DFT results

GeSb2Se4, sheet / DFT (LDA) (remark: doubtful) / electron work function 5.87 eV
CoPt2Ni (space group P3m1), +3% biaxial strain in the (0001) plane / DFT (PBEsol) / N(E) within ~0.2 eV of EF 1.169 states/eV per atom / ⟨vF⟩ 2.990 10⁵ m/s / spin polarization ratio near the Fermi energy -63.37 % / maximum atom-resolved spin moment 1.953 μB / energy difference ΔE with respect to the unstrained lattice 29.56 meV per atom / direction-averaged in-plane stress σip (positive for tension) 11.12 GPa
BaSrRu2O6 (space group Amm2), +3% uniaxial strain along [100], other dimensions held / DFT (PBE) / N(E) within ~0.2 eV of EF 0.691 states/eV per atom / maximum atom-resolved spin moment 0.000 μB / energy difference ΔE with respect to the unstrained lattice 9.908 meV per atom / uniaxial stress (tension positive) 8.398 GPa
Bi2FeNiO6 (space group R3), +1.5% uniaxial strain along [0001] / DFT (PBEsol) / cell volume per atom 11.4 Å³ per atom
CaCdAsI (space group Pmm2) / DFT (PBEsol) / density 3.949 g/cm^3 / mean NN distance 2.745 angstrom / lattice parameter a 4.586 angstrom / unit-cell edge length b 4.878 angstrom / c 6.660 angstrom / average Cd-site bond length (2 nearest neighbors) 2.541 angstrom
In2GaAlO6 (space group R3) / DFT (LDA) / formation enthalpy -2.34 eV atom⁻¹
HgBr (space group I4/mmm) / rev-vdW-DF2 / cell volume per atom 30.6 Å³ per atom; vs expt.: volume 30.00 Å³/atom (diffraction)
TaSbO5 (space group Pmc2_1) / DFT (PBEsol) / lowest zone-centre optic mode frequency (negative when imaginary) 26.36 cm-1
ScNi2Se3F (space group P-6m2) / PET-OMat-S (machine-learned potential) / bulk elastic modulus 85 GPa
AlB3N4 (space group Imm2), at 1 GPa / revPBE+D3(BJ) (remark: doubtful) / reciprocal of the direction-averaged inverse hole effective mass 1.137 m_e
TiWC2 (space group Pmm2) / DFT (PBEsol) / lowest zone-centre optic mode frequency (negative when imaginary) 152.4 cm-1
Ba3WS6 (space group Fm-3m) / rSCAN / calculated VBM–CBM gap 0.28 eV
SnGe3Si2N8 (space group Pm) / hybrid DFT (HSE06) / calculated VBM–CBM gap 3.69 eV
wolframite-type MgWO4 (space group P2/c), +1.6% biaxial strain in the (100) plane / AM05 (remark: doubtful) / reciprocal of the direction-averaged inverse hole effective mass 3.785 m_e
α-PbO2-type GeO2 (space group Pbcn) / DFT (PBEsol) / effective mass of electrons 0.22 m_e
WSeTe (space group P3m1), -2.4% biaxial strain in the (0001) plane / rev-vdW-DF2 / cell volume per atom 22.2 Å³ per atom